rhombohedral In3GaAlSb5 in R3m, +3% [0001]/[1-100] shear strain / HSE12s+SOC (remark: doubtful: the gap is so narrow that the bands may be crossed or inverted) / theoretical smallest direct gap 0.115 eV
cubic MgZn3Te4 in P-43m, +3% biaxial strain in (110), no Poisson relaxation / HSE06 / theoretical smallest direct gap 1.945 eV; vs experiment: unstrained MgZn3Te4 (alloy, F-43m): band gap = 2.4 eV (UV-vis-NIR transmittance)
orthorhombic Fr2Na6Te3Se in Fmm2 / DD-RSH-CAM / theoretical smallest direct gap 3.089 eV
trigonal BiAgSeS in P3m1 / r2SCAN+SOC / theoretical smallest direct gap 0.455 eV